Simulation summary

At the PET-OMAD-S (machine-learned potential) level, trigonal CaAg2SeTe (P3m1) shows a compression modulus of 51 GPa.
At the PET-MAD-S 1.6 (machine-learned potential) level, Sc2GeSe4 (Fd-3m) shows a compression modulus of 53 GPa.
At the r²SCAN level, orthorhombic intermetallic Sc2Ni2Ga (Immm) (in the unit cell of Sc2Ni2Si) shows a mean nearest-neighbour distance of 2.478 Å and an average distance from the Ga site to its 4 nearest neighbors of 2.366 Å.
Experimentally, Ni3Ga (Pm-3m) has a band gap of 0 eV (Cu3Au type, a metal, no gap). According to PBEsol+DMFT, L12 Ni3Ga has a calculated VBM–CBM gap of 0.00 eV.
According to r²SCAN, trigonal ordered In0.5Ga0.5P0.5As0.5 (P3m1) (under biaxial strain of -1.6% in the (10-10) plane) has a strain energy per atom of 5.778 meV per atom and an average in-plane stress (tensile positive) of -2.424 GPa.
According to GGA-PBEsol, Ti2PtNiGe2 (R3m) (+1% uniaxial strain along [0001]) has a calculated VBM–CBM gap of 0.77 eV.
At the r²SCAN level, monoclinic Sr6S5Se (C2/m) (under biaxial strain of +2.25% in the (001) plane) shows an average volume per atom of 28.9 Å³ per atom.
According to SevenNet-l3i5 (machine-learned potential), trigonal CdSnTeO6 (P312) (remark: without LO-TO splitting) has a top zone-centre optical mode of 639 cm-1.
At the HSE level, B19 TiAu (under biaxial strain of -2% in the (100) plane) shows a lowest zone-centre optic mode frequency (negative when imaginary) of 80.59 cm-1.
According to r²SCAN+SOC, tetragonal intermetallic Ta7Pt (I4/mmm) has a DOS near E_F (about ±0.2 eV) of 0.675 states/eV per atom.
At the HSE level, tetragonal BaCdAsH (P4/nmm) shows a calculated VBM–CBM gap of 1.48 eV.
At the GAM level, tetragonal Zn2SnO4 (zinc tin oxide) (I-42m) shows a calculated smallest direct gap of 1.433 eV.
In experiments on SnS (Pnma), the smallest direct gap is 1.39 eV (alpha-SnS, orthorhombic Pnma, single crystal, 27 K, spectroscopic ellipsometry). According to r²SCAN, α-SnS has a calculated smallest direct gap of 1.482 eV.
According to HSE, cubic intermetallic WRu (Pm-3m) (in the unit cell of TiRu) (remark: doubtful) has a highest spin magnetic moment among all atomic sites of 0.839 μB.
At the HSE06+BSE level, trigonal K3LuNb2O8 (potassium lutetium niobium oxide) (P-3m1) (remark: doubtful) shows a lowest direct exciton binding energy of 1.682 eV, an energy of the lowest optically active exciton of 4.420 eV and a n at 589 nm including e–h interaction of 1.890.
At the r²SCAN level, monoclinic YAgS2 (yttrium silver sulfide) (C2) shows a crystal density of 4.874 g/cm^3, a mean nearest-neighbour distance of 2.650 Å, a cell parameter a of 6.835 Å, a unit cell dimension b of 4.068 Å, a cell length c of 6.509 Å and an angle β between the conventional lattice vectors a and c of 100.7 °.
At the HSEsol level, hexagonal intermetallic MnNbAl (P63/mmc) (in the unit cell of TiNbAl) shows a calculated VBM–CBM gap of 0.00 eV.
At the GGA-PBEsol level, orthorhombic intermetallic Ru2PtNi (Cmmm) shows an isotropic Poisson ratio (VRH) of 0.282, a longitudinal acoustic velocity (polycrystalline average) of 5.926 km s⁻¹, a transverse acoustic velocity v_T in polycrystalline form of 3.267 km s⁻¹ and a θ_D from elastic constants of 459.1 K.
According to GGA-PBEsol, orthorhombic YGaO3 (yttrium gallium oxide) (Pcca) has an orientationally averaged effective hole mass (harmonic average) of 0.864 mₑ.
According to SOGGA, rhombohedral InScO3 (indium scandium oxide) (R3c) has an average electron effective mass of 0.38 mₑ.
At the r²SCAN level, rhombohedral intermetallic PdPt2Bi2 (R-3m) (under biaxial strain of -1% in the (0001) plane) shows a lowest zone-centre optic mode frequency (negative when imaginary) of 77.85 cm-1.
At the r²SCAN level, orthorhombic ordered SrZn0.5Cd0.5C2N4 (Amm2) shows an average electron effective mass of 0.85 mₑ.
At the TASK level, tetragonal ordered Ge0.125Si0.875C (P-4m2) (in the unit cell of SnSi7C8) shows a calculated smallest direct gap of 2.024 eV.
At the r²SCAN+SOC level, rhombohedral ordered Cd0.2Zn0.8S0.4Te0.6 (R3m) shows an orientationally averaged effective hole mass (harmonic average) of 0.232 mₑ.
According to PET-MAD-S 1.6 (machine-learned potential), orthorhombic ordered BeMgS0.5Te1.5 (Pmm2) has an average volume per atom of 25.2 Å³ per atom.
At the HSE level, orthorhombic intermetallic Zr3TaNi2 (Fmm2) shows an average volume per atom of 17.4 Å³ per atom.
When FeGe (cubic B20, P213) is measured, the highest zone-centre phonon is 290 cm⁻¹ (single crystal, far-infrared reflectivity). At the r²SCAN level, hexagonal FeGe (P6/mmm) (remark: without LO-TO splitting) shows a top zone-centre optical mode of 298 cm-1.
According to AM05, MoPt (Pmma) (-2.4% biaxial strain in the (010) plane, other dimensions held) has a calculated VBM–CBM gap of 0.00 eV.
According to GGA-PBEsol, orthorhombic Sn3Si2Ge (Imm2) ((001) plane strained biaxially by -1.5%, remaining dimensions unchanged) (remark: without LO-TO splitting) has a top zone-centre optical mode of 395 cm-1.
At the HSE level, tetragonal AgCu2AlS4 (silver copper aluminum sulfide) (I-42m) shows a DOS near E_F (about ±0.2 eV) of 0.615 states/eV per atom.
According to MACE-MPA-0 (machine-learned potential), hexagonal intermetallic Ti4Al3 (P6/mmm) (shear strain of +4.5% between the [1-100] and [0001] directions) has a strain energy per atom of 5.363 meV per atom and a stress in shear of 2.258 GPa.
According to PET-OMat-S (machine-learned potential), L12 Ni3Sn (Pm-3m) (remark: without LO-TO splitting) has a top zone-centre optical mode of 251 cm-1.